Simulation summary

[PBE0@PBE] wurtzite magnesium telluride: theoretical energy band gap = 3.82 eV [measured: band gap = 3.49 eV (β, wurtzite, direct)]
[HSE06@PBE] InGaN2 [P3m1]: theoretical energy band gap = 1.26 eV [measured: In0.5Ga0.5N (alloy, wurtzite, P63mc): band gap = 1.75 eV (film, 295 K, optical absorption)]